We ran LDA on Nb₃Ag₂ (Fmmm, no. 69) and found that its electronic density of states near the Fermi level (within about 0.4 eV) is 0.668 states/eV per atom.

We ran HSE06 on ScAgSe₂ (P3̄m1, no. 164) and found that its calculated largest eigenvalue gap in the neighborhood of the Fermi level is 1.534 eV and its calculated energy gap between occupied and unoccupied states is 1.534 eV.

When a sheet of 2H-SnS2 (P-3m1) (1 layer) is calculated with r2SCAN+rVV10, the cleavage energy Ecl is 0.3 J m⁻².

When an isolated sheet of SbTeBr (P3m1, no. 156) (3 layers thick) is calculated with N12, the calculated band gap Eg is 0.0 eV.

When an isolated sheet of Ca₂MnI₆ (R3̄, no. 148) (2 layers thick) is calculated with optB88-vdW, the ionization potential (IP) is 6.1 eV.

When a neutral Al-on-Lu antisite in LuCuAl (P31m) (27-atom cell) is calculated with r2SCAN, the average outward displacement of the defect's nearest neighbors is -0.071 Å and the max. displacement of host atoms is 0.156 Å.

When a Pb(Al) center in BaMgPdAl (R3m, no. 160) (1 of 8 replaced) is calculated with r2SCAN+SOC (remark: doubtful: it includes the strain energy of another functional's geometry), the substitution energy E_sub is -0.2 eV.

We ran SevenNet-0 (machine-learned potential) on a neutral As(Ge) center in AgGeAsO₅ (C2/c, no. 15) (32-atom simulation cell, with respect to the elemental phases) and found that its formation energy E_f is 2.0 eV.

When lanthanum cobalt oxyphosphide (P4/nmm, no. 129) is calculated with vdW-DF-C09, the net magnetic moment μ is 0.1 Bohr magnetons per atom. When LaCoPO (P4/nmm) is measured, the saturation moment per atom is 0.075 μB (1111-type tetragonal, powder, 5 K, SQUID dc magnetization).

We ran HSE06 on a neutral C-on-Zn antisite in Mn3ZnC2 (P63/mmc) (48-atom cell) and found that its electronic density of states near the Fermi level (within about 0.4 eV) is 0.262 states/eV per atom, its spin polarization around the Fermi energy is -19.88 %, its total spin moment ms of the cell is 60.65 μ_B and its maximum atom-resolved spin moment is 2.926 μ_B.

We ran HSE06 on a Cl(S) center (site 7 of 7) in MgZn₆S₇ (R3m, no. 160) (1 of 21 replaced) (remark: doubtful: it includes the strain energy of another functional's geometry) and found that its substitution energy E_sub is 2.0 eV.

When Te substituting for In in CuAu-ordered CuInS2 (P-4m2) (1 in 8) is calculated with LDA, the calculated energy gap between occupied and unoccupied states is 0.000 eV.

When a Ga(Zn) center in RbZn₂BO₃Br₂ (R32, no. 155) (1 of 8 replaced) is calculated with HSE06, the calculated largest eigenvalue gap in the neighborhood of the Fermi level is 2.997 eV, the calculated energy gap between occupied and unoccupied states is 1.323 eV and the total spin moment ms of the cell is 1 μ_B. Experiment gives undoped RbZn2BO3Br2 (R32) an optical gap of 5.79 eV (UV absorption edge).

When the (10-10) surface of Al3As2Sb (P63mc) (7.1 Å film) is calculated with HSE06, the calculated minimum direct band gap is 1.648 eV.

When a Ta(W) center (next to 6 Mo and 2 W) in W₂Mo (C2/m, no. 12) (1 of 16 replaced) is calculated with HSE06, the electronic density of states near the Fermi level (within about 0.4 eV) is 0.347 states/eV per atom.

When the In₂SbSe (110) surface (P4/mmm, no. 123) (slab thickness = 11.9 Å) is calculated with r2SCAN+D4+SOC (remark: doubtful: it includes the strain energy of another functional's geometry), the specific surface energy is 0.4 J m⁻².

When a Sb(Ge) center (next to 2 Ge and 2 Sn) in Sn₅Ge₅Si₂ (Pm, no. 6) (1 of 10 replaced) is calculated with r2SCAN+SOC (remark: doubtful: it includes the strain energy of another functional's geometry), the substitution energy E_sub is 0.4 eV.

When Zn substituting for Al in CaMgPt2Al2 (P-3m1) (1 in 12) is calculated with PBEsol, the substitution energy E_sub is 0.6 eV.

When the (010) surface of Pd3Sb2 (Ibam) (5.4 Å film) is calculated with r2SCAN, the nearest-neighbor distance averaged over all atoms is 2.619 Å, the z_max − z_min of the slab's atomic positions is 3.174 Å and the shortest interatomic distance is 2.611 Å.

We ran LAK on the (010) surface of GaAlTe3 (Cc) (18.9 Å film) and found that its ionization potential (IP) is 5.1 eV.

When the CoPd₂ (001) surface (Immm, no. 71) (slab thickness = 8.1 Å) is calculated with BEEF-vdW, the specific surface energy is 1.6 J m⁻².

When a neutral Snᵢ center in AuCu₆Sn₅ (P6̄m2, no. 187) (36 atoms per supercell) is calculated with r2SCAN+rVV10, the electronic density of states near the Fermi level (within about 0.4 eV) is 0.310 states/eV per atom.

We ran r2SCAN on Ti3SiO8 (P2/m) and found that its calculated largest eigenvalue gap in the neighborhood of the Fermi level is 1.900 eV and its calculated energy gap between occupied and unoccupied states is 1.900 eV.

We ran TASK on a sheet of HfSeH2 (R-3m) (1 layer) and found that its directionally averaged hole effective mass (harmonic mean) is 0.434 mₑ.